{"compound": "HgP2", "space_group": "Pna21", "system": "(100) surface, 19.6 Å film", "method": "DFT (LDA)", "calculated E_g^dir [eV]": 1.358}
{"compound": "alpha-TeO2", "space_group": "P41212", "system": "(100) surface, 7.3 Å film", "observed": "bulk TeO2 (alpha-TeO2 (paratellurite), P41212): smallest direct gap 3.79 eV (powder, diffuse reflectance spectroscopy)", "method": "hybrid DFT (HSE06)", "calculated E_g^dir [eV]": 4.292}
{"compound": "Li2AcBS4(1 0 0) slab", "space_group": "I-42m, #121", "system": "d_slab = 9.5 Å", "method": "hybrid DFT (HSE06)", "calculated E_g^dir [eV]": 2.891}
{"compound": "BiTe2Br4", "space_group": "P-1, #2", "system": "2D form, 2L", "method": "HSE06+D3", "calculated E_g^dir [eV]": 1.643}
{"compound": "HgZn2SSe2(0 1 0) slab", "space_group": "Imm2, #44", "system": "d_slab = 8.1 Å", "method": "HISS", "calculated E_g^dir [eV]": 2.249}
{"compound": "ordered Ge0.8Si0.2(1 0 0) slab", "space_group": "C2/m, #12", "system": "H-passivated thin film, t = 17.2 Å", "observed": "Ge0.8Si0.2 (hexagonal (lonsdaleite, 2H) random alloy, P63/mmc): band gap 0.57 eV (nanostructure, 4 K, photoluminescence)", "method": "vdW-DF", "calculated E_g^dir [eV]": 1.141}
{"compound": "arsenopyrite-type FeAsSe(0 1 0) slab", "system": "d_slab = 14.5 Å", "observed": "bulk FeAsSe (arsenopyrite type, P21/c): band gap 0.6 eV (ceramic, thermal gap, from resistivity at 600-900 K, resistivity vs temperature)", "method": "HISS", "calculated E_g^dir [eV]": 1.236}
{"compound": "HgF2", "space_group": "Fm-3m", "method": "BEEF-vdW", "calculated E_g^dir [eV]": 1.200}
{"compound": "TiGeTe4", "space_group": "Cmc21", "method": "HSE06+D3(BJ)", "calculated E_g^dir [eV]": 0.855, "directionally averaged hole effective mass (harmonic mean) [m0]": 0.470}
{"compound": "zinc-blende BePo", "space_group": "F-43m", "system": "(110) surface, 10.3 Å film", "method": "hybrid DFT (HSE06)", "calculated E_g^dir [eV]": 2.544}
{"compound": "CsTlF2", "space_group": "C2/m", "system": "(001) surface, 10.8 Å film", "method": "hybrid DFT (HSE06)", "calculated E_g^dir [eV]": 5.019}
{"compound": "Cs2NaVO4(0 1 0) slab", "space_group": "P2_1/m, #11", "system": "d_slab = 12.3 Å", "method": "vdW-DF-cx", "calculated E_g^dir [eV]": 3.740}
{"compound": "HgBi2(11-20) slab", "space_group": "P-3m1, #164", "system": "d_slab = 9.0 Å", "method": "hybrid DFT (HSE06)", "calculated E_g^dir [eV]": 0.953}
{"compound": "CsTlZn2Sb2", "space_group": "P-3m1", "system": "(11-20) surface, 9.0 Å film", "method": "hybrid DFT (HSE06)", "calculated E_g^dir [eV]": 1.183}
{"compound": "Cs2RbScF6", "system": "(110) thin film, ~13 Å thick, indexed on the ordered crystal's axes, outermost F replaced by H", "method": "HISS+SOC", "calculated E_g^dir [eV]": 4.536}
{"compound": "orthorhombic lithium thioindate", "observed": "band gap 3.72 eV (orthorhombic wurtzite-type (beta-NaFeO2 type), single crystal, 80 K, optical absorption edge)", "method": "GW (G0W0 from r²SCAN)", "calculated E_g^dir [eV]": 3.769}